Simulation summary

Calculations on Ca₇Bi₃O₂ [Cmmm] with rev-vdW-DF2 yield a cell volume per atom of 24.5 Å3/atom.

Calculations on Mn₂PtO₆ [P4₂/mnm] with r²SCAN+U yield a cell volume per atom of 9.8 Å3/atom.

Calculations on HfZrAl5Si [Imm2] with r2SCAN yield a cell volume per atom of 16.6 Å3/atom.

Calculations on MgHfAgB₃ [P3̄m1] with r2SCAN yield a cell volume per atom of 12.0 Å3/atom.

Calculations on In₄AsSe [P3̄m1] with r2SCAN yield a cell volume per atom of 26.4 Å3/atom.

Calculations on BeAl2Si3O10 [P-1] with r2SCAN yield a cell volume per atom of 8.7 Å3/atom.

Calculations on K₂Li₂Ba₄Ag₄Po₃Te₉ [Pmm2] with r2SCAN yield a cell volume per atom of 32.1 Å3/atom.

Calculations on HgPt3S4 [P21/c] with r²SCAN+rVV10 yield a cell volume per atom of 19.6 Å3/atom.

Calculations on Ba2Ti3O8 [C2/m] with r2SCAN yield a cell volume per atom of 14.4 Å3/atom.

Calculations on MgTi₂N₃ [Immm] with r2SCAN yield a cell volume per atom of 9.5 Å3/atom.

Calculations on Ti₉Sn₄O₂₆ [C2/m] with B3LYP yield a cell volume per atom of 12.0 Å3/atom.

Calculations on Cu₂ZnTi₂Ta₂O₁₂ [Pnnn] with r²SCAN+U yield a cell volume per atom of 10.9 Å3/atom.

With PBEsol, we obtain for Ba₃Al₄O₉ [P3̄1c] a cell volume per atom of 17.0 Å3/atom.

With r²SCAN+rVV10, we obtain for CrSiS₃ [P3̄1m] a cell volume per atom of 19.2 Å3/atom.

Calculations on SnBiPSe [R3m] with r2SCAN yield a cell volume per atom of 26.7 Å3/atom.

With r2SCAN, we obtain for Sc₂ZrNbN₄ [P4/mmm] a cell volume per atom of 11.3 Å3/atom.

With HSE06, we obtain for Na₂PdC₄ [P2₁/c] a cell volume per atom of 15.2 Å3/atom.

Calculations on Cs₃MoO₄ [Pnma] with r²SCAN+U yield a cell volume per atom of 24.6 Å3/atom.

Calculations on HfSnC6 [P63mc] with r2SCAN yield a cell volume per atom of 18.6 Å3/atom.

Calculations on TaNb₈O [Fmmm] with r2SCAN yield a cell volume per atom of 16.9 Å3/atom.

Calculations on alpha-PbO2-type titanium(IV) oxide with r2SCAN yield a cell volume per atom of 10.2 Å3/atom. In experiments on TiO2 (P42/mnm), the volume is 10.40 Å³/atom (diffraction).

Calculations on CuBS₂ [Pna2₁] with HSE06 yield a cell volume per atom of 14.2 Å3/atom.

Calculations on palladium(IV) oxide [Pbcn] with r²SCAN+rVV10 yield a cell volume per atom of 10.8 Å3/atom.

With r²SCAN+U, we obtain for PrMoO₃ [Pnma] a cell volume per atom of 13.3 Å3/atom.